Calculated properties

hybrid DFT (HSE06) run on Sc3InS6 (R3) finished: a-axis length = 6.494 angstrom, c = 17.57 angstrom, mass density = 3.432 g cm⁻³, mean nearest-neighbor separation = 2.553 angstrom, average distance d_avg from S to the 4 nearest atoms = 2.598 angstrom
hybrid DFT (HSE06) run on SrGeN (P4/nmm) finished: ΔH_f = -0.52 eV/atom
rev-vdW-DF2 run on Sb2SSe2, ultrathin sheet finished: ionization potential (IP) = 5.66 eV
RPA@r²SCAN run on Pd4Si (Cmmm) finished: ΔH_f = -0.44 eV/atom
HSE06+D3 run on GaTeSiAs, ultrathin sheet (remark: doubtful) finished: electron affinity (EA) = 3.88 eV
DFT (r2SCAN) run on LiYbAg2SbP (P3m1), SL with (m, n) = (1, 1) finished: V/N = 19.8 A^3/atom
DFT (r2SCAN) run on WCo4Cu (F-43m) (remark: doubtful: a missing or small moment may come from starting with too little spin, or none) finished: mass density = 11.93 g cm⁻³, mean nearest-neighbor separation = 2.403 angstrom, a-axis length = 6.454 angstrom, average distance d_avg from W to the 16 nearest atoms = 2.707 angstrom
MS2 run on Y3ZrRh4 (P4/mmm) finished: N(E) within ~0.4 eV of E_F = 0.559 states/eV per atom
SCAN run on ordered Cu2GeSe1.5S1.5 (Pmm2), SL with (m, n) = (1, 1) (remark: doubtful: it includes the strain energy of another functional's geometry) finished: ΔH_f = -0.33 eV/atom
DFT (LDA) run on ZrNbMo2SiGe (Pm), SL with (m, n) = (1, 1) finished: N(E) within ~0.4 eV of E_F = 0.631 states/eV per atom
rev-vdW-DF2 run on PbAt2, ultrathin sheet, two monolayers in the same orientation, astatine above lead finished: ionization potential (IP) = 5.94 eV
evGW0@PBEsol run on Ca2In2S5, ultrathin sheet finished: calculated minimum vertical band gap = 2.661 eV
TASK run on NiO2, sheet, two layers, parallel, O over Ni finished: ionization potential (IP) = 8.51 eV
DFT (r2SCAN) run on CoB (Pnma) finished: V/N = 7.6 A^3/atom [observed: volume 7.86 Å³/atom (diffraction)]
PBEsol+DMFT run on Ti2CuZn3 (R-3m) finished: largest screened d-shell local moment in the paramagnetic phase = 0.837 Bohr magnetons, largest equal-time local magnetic moment of any d shell = 1.868 Bohr magnetons, m*/m_band = 1.721
DFT (r2SCAN) run on VWNi8 (Pmmn), 2 + 2 superlattice finished: mass density = 10.42 g cm⁻³, mean nearest-neighbor separation = 2.461 angstrom, a-axis length = 2.541 angstrom, unit cell dimension b = 12.47 angstrom, c = 7.081 angstrom, average distance d_avg from V to the 12 nearest atoms = 2.502 angstrom